Computed values

| Compound | Space group | Theory | Remark | Result | measured |
|---|---|---|---|---|---|
| TiTa6Nb | Amm2 | DFT-r2SCAN | - | D(EF) with spin-orbit interaction 1.40 per eV per atom; spin-orbit-corrected cohesive energy E_coh 6.98 eV per atom | - |
| C₁₉H₁₃IN₂O₂ | P2₁ | r2SCAN+rVV10 | - | valence-band hole effective mass at an angle of 3° to a 2.8 mₑ; effective mass of holes at 3° to the ab-plane normal 9.8 mₑ | - |
| NaBiCrMoO₈ | I4̄ | r2SCAN shifted to the HSE06 gap | - | refractive index for 589 nm light polarised normal to the c axis 2.53; n (E ∥ c, λ = 589 nm) 2.34 | - |
| HfCo₅B₂ | Immm | DFT-r2SCAN | - | Hf 5d orbital occupancy per atom 3.0; Hf 5d-band center vs. EF (occupied states) -3.18 eV; Co 3d orbital occupancy per atom 7.8; Co 3d-band center vs. EF (occupied states) -2.77 eV; B 2p orbital occupancy per atom 2.8; B 2p-band center vs. EF (occupied states) -4.46 eV | - |
| Er(HSO₄)₃-II | - | r2SCAN shifted to the HSE06 gap | 4f levels left out | photon energy at which the direct absorption coefficient reaches 1 μm⁻¹ 8.25 eV; theoretical absorption onset energy minus bandgap 0.13 eV; photon energy at which the direct absorption coefficient reaches 10 μm⁻¹ 8.49 eV; direct absorption coefficient at 589 nm 0.00 per μm; ideal solar cell efficiency η (thickness L = 0.5 μm, direct absorption) 0.0 % | - |
| Sc2IrGa3 | P63/mmc | DFT-r2SCAN | - | interband part of Im ε(ω) at a photon energy of 0.5 eV 8.6; interband part of Im ε(ω) at a photon energy of 0.75 eV 35; interband part of Im ε(ω) at a photon energy of 1 eV 37; interband part of Im ε(ω) at a photon energy of 1.25 eV 30; interband part of Im ε(ω) at a photon energy of 1.5 eV 24; interband part of Im ε(ω) at a photon energy of 2 eV 21 | - |
| PaF5 | I4/m | r2SCAN+rVV10 | - | bandgap pressure coefficient αP -17.5 meV/GPa; theoretical band gap volume deformation potential 0.41 eV; theoretical volume deformation potential of the minimum direct band gap 0.33 eV; K 23.7 GPa | - |
| GdYSe₂F₂ | P4mm | DFT-r2SCAN | - | Se 4p orbital occupancy per atom 4.6; normalized first moment of the occupied Se 4p projected density of states about the VBM -1.95 eV; F 2p orbital occupancy per atom 5.6; normalized first moment of the occupied F 2p projected density of states about the VBM -6.29 eV | - |
| Cs₂Mg₃ScF₁₂ | R3̄m | DFT-r2SCAN | - | Curie temp. 51 K; molecular-field ordering temperature 113 K; Curie–Weiss θ 113 K; spin-wave bandwidth 663 meV | - |
| BaFeSn₂F₈ | P1̄ | r2SCAN+U | - | C11 56.2 GPa; C12 43.2 GPa; C13 33.9 GPa; C22 55.5 GPa; C23 32.8 GPa; C33 93.4 GPa | - |
| LaY4Pd5 | P4/mmm | DFT-r2SCAN | - | average Bader volume of La 22.6 Å^3; average Bader volume of Y 15.5 Å^3; average Bader volume of Pd 27.1 Å^3 | - |
| monoclinic lanthanum vanadate | - | DFT-r2SCAN | - | bandgap pressure coefficient αP 8.2 meV/GPa; theoretical band gap volume deformation potential -0.85 eV; theoretical volume deformation potential of the minimum direct band gap -1.32 eV; K 105 GPa | bulk modulus 106 GPa (equation of state) |
| Y₂Rh₄In₃ | Cmce | DFT-r2SCAN | - | (ρλ)_max (worst transport axis) 33.5 ×10⁻¹⁶ Ω m² | - |
| Ta₃Mo | P2₁/m | DFT-r2SCAN | - | formation energy from the elements -0.11 eV per atom | - |
| LaNi₂Al₂ | Fddd | DFT-r2SCAN | - | average Bader charge of La 1.42 e; average Bader charge of Ni -1.89 e; average Bader charge of Al 1.18 e | - |
| glauberite sodium calcium sulfate | - | DFT-r2SCAN | - | effective mass of holes at 6° to the c-axis 3.2 mₑ; effective mass of holes at 6° to the bc-plane normal 10 mₑ | - |